Computed values

Li2MgSn [P4/mmm] was studied in DFT (r2SCAN) (remark: without LO-TO splitting), where its highest phonon wavenumber at q = 0 (without LO–TO splitting) equals 364 cm^-1. Within DFT (PBE), Pb2HfTiO6 [R3m] (remark: without LO-TO splitting) is found to have a highest phonon wavenumber at q = 0 (without LO–TO splitting) of 778 cm^-1. Within PET-MAD-S 1.6 (machine-learned potential), Pb5C4Ge [R3m] (remark: without LO-TO splitting) is found to have a highest phonon wavenumber at q = 0 (without LO–TO splitting) of 489 cm^-1. Within DFT (PBEsol), Sc4AlN5 [I4/mmm] (remark: without LO-TO splitting) is found to have a highest phonon wavenumber at q = 0 (without LO–TO splitting) of 752 cm^-1. Within DFT (PBEsol), LuH2Cl [P6/mmm] (remark: without LO-TO splitting) is found to have a highest phonon wavenumber at q = 0 (without LO–TO splitting) of 1429 cm^-1. Mn5Pt3Ni2 [P4/mmm] was studied in PET-OMat-S (machine-learned potential) (remark: without LO-TO splitting), where its highest phonon wavenumber at q = 0 (without LO–TO splitting) equals 245 cm^-1. rocksalt lanthanum monosulphide [Fm-3m] was studied in DFT (r2SCAN) (remark: without LO-TO splitting), where its highest phonon wavenumber at q = 0 (without LO–TO splitting) equals 258 cm^-1. Within DFT (LDA), aluminium nitride (remark: without LO-TO splitting) is found to have a highest phonon wavenumber at q = 0 (without LO–TO splitting) of 730 cm^-1. In experiments on AlN (F-43m), the highest zone-centre phonon is 646 cm⁻¹ (film, infrared spectroscopic ellipsometry). ordered Si0.5Ge0.5 [R3m] ((0001) biaxial strain, ε = +2.4%) was studied in DFT (PBE) (remark: without LO-TO splitting), where its highest phonon wavenumber at q = 0 (without LO–TO splitting) equals 421 cm^-1. As measured, Si0.5Ge0.5 (diamond-type random alloy, Fd-3m) has a highest zone-centre phonon of 490 cm⁻¹ (film, 300 K, Raman scattering). Within DFT (r2SCAN), TaIrO4 [Cmmm] (remark: without LO-TO splitting) is found to have a highest phonon wavenumber at q = 0 (without LO–TO splitting) of 752 cm^-1. Within MACE-MPA-0 (machine-learned potential), Cu2FeSe3 [P-6m2] (remark: not the ground state; without LO-TO splitting) is found to have a highest phonon wavenumber at q = 0 (without LO–TO splitting) of 241 cm^-1. Within DFT (LDA), InGaPSb [Pmm2] ((001) in-plane biaxial strain of +2%, no out-of-plane cell relaxation) (remark: without LO-TO splitting) is found to have a highest phonon wavenumber at q = 0 (without LO–TO splitting) of 294 cm^-1. ilmenite-type zinc tin trioxide [R-3] was studied in DFT (PBEsol) (remark: without LO-TO splitting), where its highest phonon wavenumber at q = 0 (without LO–TO splitting) equals 606 cm^-1. Al2TaVO8 [P2] was studied in PET-OMAD-S (machine-learned potential) (remark: without LO-TO splitting), where its highest phonon wavenumber at q = 0 (without LO–TO splitting) equals 839 cm^-1. Be3CaO4 [I-42m] was studied in r²SCAN+rVV10 (remark: without LO-TO splitting), where its highest phonon wavenumber at q = 0 (without LO–TO splitting) equals 751 cm^-1. MnCrGa2 [Fm-3m] was studied in DFT (LDA) (remark: without LO-TO splitting), where its highest phonon wavenumber at q = 0 (without LO–TO splitting) equals 268 cm^-1. HfSi4C5 [I-4] was studied in DFT (PBEsol) (remark: without LO-TO splitting), where its highest phonon wavenumber at q = 0 (without LO–TO splitting) equals 803 cm^-1. Ag2AlGaS4 [I-4] was studied in DFT (LDA) (remark: without LO-TO splitting), where its highest phonon wavenumber at q = 0 (without LO–TO splitting) equals 434 cm^-1. Within MACE-MPA-0 (machine-learned potential), TiTaAgCu2 [I4mm] (remark: without LO-TO splitting) is found to have a highest phonon wavenumber at q = 0 (without LO–TO splitting) of 213 cm^-1. Within DFT (PBEsol), a two-dimensional structure of GeBi2Te4 (both in-plane lattice constants changed by +3%) (remark: without LO-TO splitting) is found to have a highest phonon wavenumber at q = 0 (without LO–TO splitting) of 145 cm^-1. Within GFN1-xTB (tight binding), MoSSe [P63mc] ((0001) biaxial strain, ε = +1.6%) (remark: doubtful: it relaxed to a cell whose proportions differ from the given one's by over 8%; without LO-TO splitting) is found to have a highest phonon wavenumber at q = 0 (without LO–TO splitting) of 358 cm^-1. In experiments on MoSSe (P3m1), the highest zone-centre phonon is 442 cm⁻¹ (film, 1 layer, 10 K, Raman). 1T-hafnium(IV) selenide [P-3m1] ((0001) biaxial strain, ε = -1.5%) was studied in CHGNet 0.3.0+D3(BJ) (machine-learned potential) (remark: without LO-TO splitting), where its highest phonon wavenumber at q = 0 (without LO–TO splitting) equals 207 cm^-1. Within PET-MAD-S 1.6 (machine-learned potential), AlSn [P63/mmc] (remark: without LO-TO splitting) is found to have a highest phonon wavenumber at q = 0 (without LO–TO splitting) of 325 cm^-1. Within DFT (PBEsol), ordered Sc0.5In0.5N [P4/mmm] (remark: without LO-TO splitting) is found to have a highest phonon wavenumber at q = 0 (without LO–TO splitting) of 507 cm^-1.